[GGA-PBE] tetragonal Rb2PbSnBr6 in P4/mmm: lattice constant a = 5.920 Å, c-axis lattice parameter = 11.85 Å, volumetric mass density = 3.904 g/cc, avg. NN distance rNN = 3.186 Å
[GGA-PBEsol] monoclinic MnFePd3Co3 in P2/m, +1.5% biaxial strain parallel to (010): lattice constant a = 5.306 Å, b = 3.602 Å, c-axis lattice parameter = 5.329 Å, volumetric mass density = 9.895 g/cc, avg. NN distance rNN = 2.573 Å, shortest center-to-vertex distance in the Fe coordination polyhedron = 2.588 Å
[GGA-PBE] monoclinic Mn2Fe3 in C2/m: lattice constant a = 11.63 Å, b = 4.015 Å, c-axis lattice parameter = 2.419 Å, volumetric mass density = 8.239 g/cc, avg. NN distance rNN = 2.409 Å, angle between the a and c axes of the conventional cell = 98.11 deg
[GGA-PBE] trigonal Ta3Nb3Ru2C4 in P-3m1, +2% strain applied along the [1-100] axis: lattice constant a = 3.171 Å, c-axis lattice parameter = 18.47 Å, volumetric mass density = 11.20 g/cc, avg. NN distance rNN = 2.278 Å, shortest center-to-vertex distance in the Ru coordination polyhedron = 2.746 Å, distance from ruthenium to the furthest atom in its first coordination sphere = 3.171 Å
[GGA-PBEsol] rhombohedral BAlNP in R3m: lattice constant a = 3.159 Å, c-axis lattice parameter = 15.89 Å, volumetric mass density = 3.003 g/cc, avg. NN distance rNN = 1.766 Å, shortest center-to-vertex distance in the N coordination polyhedron = 1.590 Å, distance from nitrogen to the furthest atom in its first coordination sphere = 1.590 Å
[GGA-PBE] tetragonal RuPt4 in I4/mmm, -0.75% biaxial strain parallel to (001): lattice constant a = 2.747 Å, c-axis lattice parameter = 20.05 Å, volumetric mass density = 19.35 g/cc, avg. NN distance rNN = 2.725 Å, shortest center-to-vertex distance in the Pt coordination polyhedron = 2.711 Å, distance from platinum to the furthest atom in its first coordination sphere = 2.849 Å
[GGA-PBEsol] rhombohedral Ba3Au2 in R-3, +1% biaxial strain parallel to (0001): lattice constant a = 10.05 Å, c-axis lattice parameter = 18.66 Å, volumetric mass density = 7.382 g/cc, avg. NN distance rNN = 3.279 Å, shortest center-to-vertex distance in the Au coordination polyhedron = 3.190 Å, distance from gold to the furthest atom in its first coordination sphere = 3.860 Å
[PBE+U] tetragonal EuCo9Sn2 in I4_1/amd: lattice constant a = 10.11 Å, c-axis lattice parameter = 6.758 Å
[GGA-PBEsol] LuNi2B2C in I4/mmm, -0.75% uniaxial strain along [110]: lattice constant a = 3.419 Å, c-axis lattice parameter = 10.50 Å, volumetric mass density = 8.818 g/cc, avg. NN distance rNN = 1.831 Å, shortest center-to-vertex distance in the Lu coordination polyhedron = 2.408 Å, distance from lutetium to the furthest atom in its first coordination sphere = 2.428 Å; vs expt.: unstrained LuNi2B2C (I4/mmm): a = 3.464, c = 10.631 Å (diffraction)
[GGA-PBEsol] cubic Sn3Si5 in P-43m, -1.2% strain applied along the [111] axis: lattice constant a = 5.835 Å, volumetric mass density = 4.151 g/cc, avg. NN distance rNN = 2.457 Å, shortest center-to-vertex distance in the Si coordination polyhedron = 2.384 Å, distance from silicon to the furthest atom in its first coordination sphere = 2.578 Å, mean ε_trans = 0.246 %
[GGA-PBEsol] monoclinic Pb5Se3Te2 in C2/m, +0.5% biaxial strain parallel to (001): lattice constant a = 14.71 Å, b = 4.435 Å, c-axis lattice parameter = 10.74 Å, volumetric mass density = 8.318 g/cc, avg. NN distance rNN = 3.086 Å, shortest center-to-vertex distance in the Se coordination polyhedron = 3.040 Å
[PBE+D3(BJ)] hexagonal zirconium(III) chloride in P6_3/mcm, -0.75% strain applied along the [1-100] axis: lattice constant a = 6.298 Å, c-axis lattice parameter = 6.008 Å, volumetric mass density = 3.164 g/cc, avg. NN distance rNN = 2.544 Å, shortest center-to-vertex distance in the Zr coordination polyhedron = 2.543 Å, distance from zirconium to the furthest atom in its first coordination sphere = 2.544 Å; vs expt.: unstrained ZrCl3 (P63/mcm): a = 6.384, c = 6.134 Å (powder, Guinier X-ray diffraction); unstrained ZrCl3 (hexagonal): density 3 g/cm³